According to PBEsol, CsCl-type YMg (remark: without LO-TO splitting) has a highest-frequency Γ mode without LO–TO splitting of 229 cm⁻¹. At the r2SCAN level, InAlSb2 in R3m (remark: without LO-TO splitting) shows a highest-frequency Γ mode without LO–TO splitting of 311 cm⁻¹. According to SevenNet-l3i5 (machine-learned potential), tetragonal NaZnAs in P4/nmm (+0.75% biaxial strain in the (001) plane) (remark: without LO-TO splitting) has a highest-frequency Γ mode without LO–TO splitting of 180 cm⁻¹. At the MACE-MPA-0 (machine-learned potential) level, PtLiSi in F-43m (+1% biaxial strain in the (001) plane) (remark: without LO-TO splitting) shows a highest-frequency Γ mode without LO–TO splitting of 433 cm⁻¹. According to MACE-MPA-0 (machine-learned potential), ReMn3Zn4 in P4/mmm (remark: without LO-TO splitting) has a highest-frequency Γ mode without LO–TO splitting of 246 cm⁻¹. At the PET-MAD-S 1.6 (machine-learned potential) level, Ga2AsSb in P3m1 (on the lattice of In2AsSb) (remark: without LO-TO splitting) shows a highest-frequency Γ mode without LO–TO splitting of 193 cm⁻¹. At the r2SCAN level, trigonal In₃GaN₃As in P3m1 (+2% biaxial strain in the (11-20) plane) (remark: without LO-TO splitting) shows a highest-frequency Γ mode without LO–TO splitting of 542 cm⁻¹. At the PET-OMAD-S (machine-learned potential) level, double perovskite Cs2AgInBr6 in Fm-3m (remark: without LO-TO splitting) shows a highest-frequency Γ mode without LO–TO splitting of 171 cm⁻¹. At the r2SCAN level, AlB2-type scandium diboride in P6/mmm (-1% uniaxial strain along [1-100]) (remark: without LO-TO splitting) shows a highest-frequency Γ mode without LO–TO splitting of 781 cm⁻¹. According to LDA, cubic CsO4Cl in F-43m (+2.4% biaxial strain in the (001) plane) (remark: without LO-TO splitting) has a highest-frequency Γ mode without LO–TO splitting of 1094 cm⁻¹. At the PBE level, rhombohedral gallium trifluoride (remark: without LO-TO splitting) shows a highest-frequency Γ mode without LO–TO splitting of 622 cm⁻¹. According to PBEsol, perovskite cesium cadmium fluoride (+2% uniaxial strain along [110], other dimensions held) (remark: without LO-TO splitting) has a highest-frequency Γ mode without LO–TO splitting of 377 cm⁻¹. At the MACE-MPA-0 (machine-learned potential) level, trigonal SrAl₂SnO₆ in P3̄m1 (remark: without LO-TO splitting) shows a highest-frequency Γ mode without LO–TO splitting of 886 cm⁻¹. According to PBEsol, rhombohedral InGaNSb in R3m (remark: without LO-TO splitting) has a highest-frequency Γ mode without LO–TO splitting of 539 cm⁻¹. At the SevenNet-l3i5 (machine-learned potential) level, MgGe2ZnO4 in P3m1 (remark: without LO-TO splitting) shows a highest-frequency Γ mode without LO–TO splitting of 604 cm⁻¹. At the MACE-MPA-0 (machine-learned potential) level, orthorhombic NaLaZr₂O₆ in Amm2 (remark: without LO-TO splitting) shows a highest-frequency Γ mode without LO–TO splitting of 775 cm⁻¹. According to PBEsol, cubic MnPtSb in F4̄3m (remark: without LO-TO splitting) has a highest-frequency Γ mode without LO–TO splitting of 183 cm⁻¹. According to AM05, half-Heusler ThPtSn (remark: without LO-TO splitting) has a highest-frequency Γ mode without LO–TO splitting of 144 cm⁻¹. According to PBEsol, hexagonal LaIr₃Pb₂ in P6/mmm (remark: without LO-TO splitting) has a highest-frequency Γ mode without LO–TO splitting of 196 cm⁻¹. According to PET-OMat-S (machine-learned potential), orthorhombic Co₃Pd₃In₂Bi₂ in Pmm2 (remark: without LO-TO splitting) has a highest-frequency Γ mode without LO–TO splitting of 242 cm⁻¹. At the PET-OMat-S (machine-learned potential) level, rhombohedral Sb₃Ga₂PAs₄ in R3m (remark: doubtful: the cells may differ in a second way, such as a distortion that only some of them made, so their differences needn't come from the stated change; without LO-TO splitting) shows a highest-frequency Γ mode without LO–TO splitting of 256 cm⁻¹. According to EAM (force field), L10 NiFe in P4/mmm (+1% uniaxial strain along [001]) (remark: without LO-TO splitting) has a highest-frequency Γ mode without LO–TO splitting of 293 cm⁻¹. According to MACE-MPA-0 (machine-learned potential), cubic AuAlCr₄S₈ in F4̄3m (remark: without LO-TO splitting) has a highest-frequency Γ mode without LO–TO splitting of 375 cm⁻¹. At the SevenNet-l3i5 (machine-learned potential) level, cubic Ba₂TiPbO₆ in Fm3̄m (remark: without LO-TO splitting) shows a highest-frequency Γ mode without LO–TO splitting of 687 cm⁻¹. At the MACE-MPA-0 (machine-learned potential) level, monoclinic CrTi₂VC₄ in C2/m (remark: without LO-TO splitting) shows a highest-frequency Γ mode without LO–TO splitting of 690 cm⁻¹. According to PET-OMAD-S (machine-learned potential), cubic ScIr in Pm3̄m (on the lattice of LuIr) (remark: without LO-TO splitting) has a highest-frequency Γ mode without LO–TO splitting of 159 cm⁻¹. Measurements on unstrained BaTiO3 (Amm2) find a highest zone-centre phonon of 532 cm⁻¹ (Raman scattering). According to rigid-ion Morse (force field), BaTiO3 in Amm2 (-1.2% biaxial strain in the (100) plane) (remark: doubtful; without LO-TO splitting) has a highest-frequency Γ mode without LO–TO splitting of 658 cm⁻¹. At the EAM (force field) level, orthorhombic Co₄Pd₃Ni in Amm2 (remark: without LO-TO splitting) shows a highest-frequency Γ mode without LO–TO splitting of 269 cm⁻¹. According to r2SCAN, Sr2CaGa3Sn3H3 in R3 (remark: without LO-TO splitting) has a highest-frequency Γ mode without LO–TO splitting of 1277 cm⁻¹. At the PET-OMat-S (machine-learned potential) level, PtMg2 in Fm-3m (on the lattice of PtIn2) (remark: without LO-TO splitting) shows a highest-frequency Γ mode without LO–TO splitting of 233 cm⁻¹. Measurements on AlN (F-43m) find a highest zone-centre phonon of 646 cm⁻¹ (film, infrared spectroscopic ellipsometry). According to PBE, wurtzite aluminum nitride (+3.6% shear strain between [0001] and [1-100]) (remark: without LO-TO splitting) has a highest-frequency Γ mode without LO–TO splitting of 708 cm⁻¹. According to MACE-MPA-0 (machine-learned potential), tetragonal Al₂PAs in P4̄m2 (remark: without LO-TO splitting) has a highest-frequency Γ mode without LO–TO splitting of 386 cm⁻¹.